{"compound": "Co5NiCu4", "space_group": "P3m1, no. 156", "method": "optB88-vdW", "calculated band-gap energy [eV]": 0.0}
{"compound": "Si7Ge2Sn5", "space_group": "R3m, no. 160", "system": "at a pressure of 3 GPa", "method": "SOGGA11", "calculated band-gap energy [eV]": 0.0}
{"compound": "SnPb4S5", "space_group": "R-3m, no. 166", "method": "HSE", "calculated band-gap energy [eV]": 0.6, "expt.": "Pb0.8Sn0.2S (alloy, Pnma): band gap 1.22 eV (295 K, diffuse reflectance)"}
{"compound": "Ba2SbGeAs", "space_group": "P21/m", "method": "r2SCAN+rVV10", "calculated band-gap energy [eV]": 0.0}
{"compound": "C3H6N10Te3", "space_group": "P1, no. 1", "system": "at a pressure of 2 GPa", "method": "HSE06+D3(BJ)", "calculated band-gap energy [eV]": 0.0}
{"compound": "Cs2Cu2ZrTe4", "space_group": "C222", "system": "-0.75% biaxial strain in the (001) plane", "method": "HSE", "calculated band-gap energy [eV]": 2.0}
{"compound": "MoNi2Ag", "space_group": "P4/mmm", "method": "HSE", "calculated band-gap energy [eV]": 0.0}
{"compound": "CoSiPt4", "space_group": "Cmmm, no. 65", "method": "PBEsol+DMFT", "calculated band-gap energy [eV]": 0.0}
{"compound": "C4H12F2CuN20", "space_group": "P4nc, no. 104", "method": "HSE06+D3(BJ)", "calculated band-gap energy [eV]": 4.1}
{"compound": "ZrNb3Se8", "space_group": "R-3m, no. 166", "system": "(0001) biaxial strain, ε_∥ = +2.4%, ε_⊥ = 0", "method": "HSE", "calculated band-gap energy [eV]": 0.0}
{"compound": "Re3Pd5", "space_group": "P2/m, no. 10", "system": "lattice fixed to that of Mn3Pd5", "method": "HSE", "calculated band-gap energy [eV]": 0.0}
{"compound": "CaBe2Ge2-type UCo2P2", "method": "LDA", "calculated band-gap energy [eV]": 0.0}
{"compound": "Sn2MnTe4", "space_group": "C2/m, no. 12", "system": "uud state", "method": "N12-SX", "calculated band-gap energy [eV]": 0.0}
{"compound": "Mn5CoIn6", "space_group": "Immm", "method": "PBEsol+DMFT", "calculated band-gap energy [eV]": 0.0}
{"compound": "Mn3N", "space_group": "P6322, no. 182", "method": "HSE", "calculated band-gap energy [eV]": 0.0}
{"compound": "manganese aluminium boride MAB phase", "system": "-2.4% isotropic strain within the (100) plane", "method": "HISS", "calculated band-gap energy [eV]": 0.0, "expt.": "unstrained Mn2AlB2 (Cmmm): band gap 0 eV (metallic, no gap)"}
{"compound": "Ag2CuAl", "space_group": "P4/mmm", "method": "HSE", "remark": "doubtful: it relaxed to a cell whose proportions differ from the given one's by over 8%", "calculated band-gap energy [eV]": 0.0}
{"compound": "Sn4C2TeSe", "space_group": "P-6m2, no. 187", "method": "r²SCAN", "calculated band-gap energy [eV]": 0.0}
{"compound": "Fe3Al", "space_group": "Fm-3m", "system": "-2.4% uniaxial strain along [111]", "method": "HISS", "calculated band-gap energy [eV]": 0.0, "expt.": "unstrained Fe3Al (Fm-3m): band gap 0 eV (metallic, no gap)"}
{"compound": "PtCo5Ni4", "space_group": "P3m1, no. 156", "method": "TM", "calculated band-gap energy [eV]": 0.0}
{"compound": "GaSF", "space_group": "Amm2, no. 38", "method": "rev-vdW-DF2", "calculated band-gap energy [eV]": 1.8}
{"compound": "CrFe5Al2", "space_group": "I4/mmm", "system": "-2.4% uniaxial strain along [001]", "method": "r²SCAN", "remark": "doubtful: it relaxed to a cell whose proportions differ from the given one's by over 8%", "calculated band-gap energy [eV]": 0.0}
{"compound": "Fe5Co6In", "space_group": "Immm, no. 71", "system": "-1.6% isotropic strain within the (001) plane", "method": "r²SCAN", "calculated band-gap energy [eV]": 0.0}
{"compound": "PtNi3SiGe", "space_group": "P-6m2", "system": "on the lattice of CoNi3SiGe", "method": "LDA", "calculated band-gap energy [eV]": 0.0}
{"compound": "NaLi2MoO4", "space_group": "I-42m, no. 121", "system": "lattice fixed to that of NaLi2CrO4", "method": "MN15-L", "calculated band-gap energy [eV]": 0.0}
{"compound": "Ti4SnC2Se", "space_group": "P-6m2, no. 187", "method": "TM", "calculated band-gap energy [eV]": 0.0}
{"compound": "C2H12N12O4", "space_group": "C2/c, no. 15", "system": "at a pressure of 2 GPa", "method": "TASK", "calculated band-gap energy [eV]": 2.3}
{"compound": "USb2O6", "space_group": "P-3m1, no. 164", "method": "DD-RSH-CAM", "calculated band-gap energy [eV]": 2.8}
{"compound": "CrB-type scandium monosilicide", "space_group": "Cmcm, no. 63", "system": "at a pressure of 8 GPa", "method": "HSE", "calculated band-gap energy [eV]": 0.0, "expt.": "ScSi (Cmcm) at ambient pressure: band gap 0 eV (metallic, no gap)"}
{"compound": "NiPtAgCuRu4", "space_group": "Pmm2, no. 25", "method": "LDA", "calculated band-gap energy [eV]": 0.0}
{"compound": "Nb3W4Mo", "space_group": "I4/mmm", "system": "I4/mmm order with 42% unlike pairs", "method": "SCAN+rVV10", "calculated band-gap energy [eV]": 0.0}
{"compound": "TaRhCoZn", "space_group": "F-43m, no. 216", "method": "MN12-SX", "calculated band-gap energy [eV]": 0.0}